Computed values

| Formula | Space group | System | Functional | Remark | Result | lab value |
|---|---|---|---|---|---|---|
| GaAlO3 | R-3 | (10-11) surface, 12.2 Å film | LDA | doubtful: it includes the strain energy of another functional's geometry | specific surface energy 2.3 J/m² | - |
| Zn5S3SeTe | Imm2, No. 44 | (100) facet, 3.9 Å thick film | LDA | - | valence band maximum below the vacuum level 5.2 eV | - |
| TlAlSSe | R3m, No. 160 | neutral Tl-on-Al antisite, 28-atom cell, chemical potentials of the pure elements | vdW-DF-C09 | doubtful: it includes the strain energy of another functional's geometry | formation enthalpy 2.8 eV | - |
| TiRuO4 | Cmmm, No. 65 | (010) facet, 13.2 Å thick film | PBEsol | - | N(E) within ~0.2 eV of EF 0.545 states/eV per atom; near-EF spin polarization -13.62 %; maximum spin magnetic moment on a single atom 0.676 Bohr magnetons | - |
| Ni2Cu3 | - | film, in (001) orientation,, ~12 Å slab cut parallel to {110} of the cubic parent structure, with Rh occupying the outermost Cu sites | PBE | - | net spin moment 0.2 μ_B/atom | - |
| Y6Cd2AlGaS14 | P3, No. 143 | - | PBEsol | - | volume per atom 20 Å^3/atom | - |
| GeSi2N4 | P2_1/m, No. 11 | (010) facet, 7.4 Å thick film | HSE06@PBE | - | computed VBM–CBM gap 2.3 eV | - |
| GeCrTe3 | R-3, No. 148 | - | rev-vdW-DF2 | - | lattice constant a 6.889 angstrom; c-axis lattice parameter 20.32 angstrom | a = 6.826, c = 20.531 Å (layered rhombohedral, hexagonal setting, powder XRD) |
| MoSi3C4 | P3m1, No. 156 | - | GFN1-xTB (tight binding) | doubtful: the average over energy may be far from the value at the Fermi level itself, and can even change the other way | N(E) within ~0.4 eV of EF 0.375 states/eV per atom | - |
| Au2O3 | Fdd2 | (010) surface, 9.6 Å film | PBEsol | - | valence band maximum below the vacuum level 6.6 eV | - |
| BiSb3Se4Te2 | Pm, No. 6 | isolated sheet, N = 2 layers | LDA | doubtful | valence band maximum below the vacuum level 5.3 eV | - |
| chalcopyrite MgGeAs2 | - | (110) facet, 8.4 Å thick film | PBEsol | - | mean NN distance 2.447 angstrom; slab thickness between the outermost nuclei 7.188 angstrom; closest atom–atom distance 2.321 angstrom | - |
| RuCoAl2 | P4/mmm, No. 123 | (110) facet, 10.3 Å thick film | PBEsol | - | vacuum work function 4.9 eV | - |
| orthorhombic tridymite (SiO2) | C2221 | - | PBE+D3(BJ) | doubtful: it includes the strain energy of another functional's geometry | formation energy per atom -2.7 eV/atom | SiO2 (phase not stated): formation enthalpy -910.9 kJ/mol (298 K) |
| Ba2ScTaO6 | P4/mmm, No. 123 | Cl substitutional on O (next to 1 Ta), on 1 of 24 sublattice sites | PBEsol | doubtful | total spin magnetic moment of the cell 0.004 Bohr magnetons; maximum spin magnetic moment on a single atom 0.001 Bohr magnetons | - |
| EuGaAl2As | P3m1 | - | PBEsol | - | frequency of the lowest Γ-point optical mode (negative values denote imaginary frequencies) 84.31 1/cm | - |
| ZrVN2 | R-3m, No. 166 | - | PBEsol | - | N(E) within ~0.2 eV of EF 0.485 states/eV per atom; mean Fermi speed 4.501 10⁵ m/s | - |
| ZrS2 | P21/c | (001) surface, 9.3 Å film | HSE06@PBE | - | valence band maximum below the vacuum level 5.9 eV | ZrS2 (P-3m1): ionisation energy 6.9 eV (single crystal, (001) face, photoemission threshold) |
| Ir4Cd | R-3m, No. 166 | - | PET-OMAD-S (machine-learned potential) | - | GH 132.4 GPa; Hill Young's modulus EH 341.7 GPa; elastic constant C11 539.6 GPa; elastic constant C12 166.1 GPa; elastic constant C13 146.9 GPa; elastic constant C33 459.3 GPa | - |
| rhombohedral LaOF | R-3m, No. 166 | neutral Cu interstitial defect, 24-atom cell, chemical potentials of the pure elements | r2SCAN+rVV10 | - | formation enthalpy 4.4 eV | - |
| TaC | F-43m | (110) surface, 5.1 Å film | SevenNet-l3i5 (machine-learned potential) | - | specific surface energy 1.9 J/m² | TaC (phase not stated): mean surface energy 1.29 J/m² (1373 K) |
| InGaAlP3 | P3m1, No. 156 | (11-20) facet, 4.0 Å thick film | PBE | - | electron affinity 3.5 eV | - |
| NaLi7HfO6 | P1, No. 1 | - | SevenNet-0 (machine-learned potential) | - | volume per atom 10 Å^3/atom | - |
| RbTlSnF6 | P3m1, No. 156 | (11-20) facet, 6.2 Å thick film | HSE06 | - | computed lowest direct bandgap 6.190 eV | - |